Simulation summary

rhombohedral ordered In0.5Al1.5NAs in R3m, rhombohedral by MACE-MPA-0 (machine-learned potential) => shear modulus (VRH average) 30.67 GPa, Young's modulus (Voigt–Reuss–Hill average) 82.84 GPa, second-order elastic constant C11 126.5 GPa, second-order elastic constant C12 72.34 GPa, second-order elastic constant C13 63.12 GPa, second-order elastic constant C33 190.0 GPa
tetragonal Hf-Ir-Zn compound Hf2Ir2Zn in P4/mbm, tetragonal by MACE-MPA-0 (machine-learned potential) => formation energy -0.68 eV atom⁻¹
tetragonal Ta4Fe2NiPtSn4 in I-4, tetragonal by PBEsol => bulk modulus 178 GPa
rhombohedral Nb2CSe2 in R-3m, rhombohedral, initialized in the C2/m phase by vdW-DF3-opt2 => formation energy -0.85 eV atom⁻¹
orthorhombic yttrium manganese copper silicide (Y2MnCuSi4) in Amm2, orthorhombic, fixed La2MnCuSi4 cell by PBEsol => N(E) within ~0.2 eV of EF 0.683 states/eV per atom, spin polarization near the Fermi level -38.63 %, largest local spin magnetic moment μ_spin 1.597 μB
SrAgIn in P-62m by LDA (remark: doubtful: it includes the strain energy of another functional's geometry) => formation energy -0.39 eV atom⁻¹
BaIrAlO6 in P-31c by SevenNet-0 (machine-learned potential) => formation energy -1.80 eV atom⁻¹
D019 Fe3Ga in P63/mmc, hexagonal by r2SCAN => N(E) within ~0.2 eV of EF 0.499 states/eV per atom, spin polarization near the Fermi level -31.80 %, largest local spin magnetic moment μ_spin 2.508 μB; vs experiment: Fe3Ga (Fm-3m): ordered moment = 1.7 μB (for Fe)
Zn3PrBi2 in P-3m1, +1.2% biaxial strain in the (0001) plane by HSE06 => calculated E_gap 0.00 eV
CSi5 in R32, +1% biaxial strain in the (0001) plane by HSE06 => cell parameter a 6.227 Å, lattice parameter c 17.56 Å, density ρ 2.576 g/cm3, ⟨dNN⟩ 2.038 Å, d_min(C–first shell) 1.744 Å, distance from carbon to the furthest atom in its first coordination sphere 1.744 Å
hexagonal K4Na2SbBi in P-6m2, hexagonal, -1.2% uniaxial deformation along [1-100] by evGW0@r²SCAN => calculated minimum direct band gap 0.885 eV
rhombohedral In3Ga4P6As in R3m, rhombohedral by PET-OMAD-S (machine-learned potential) => bulk modulus 69 GPa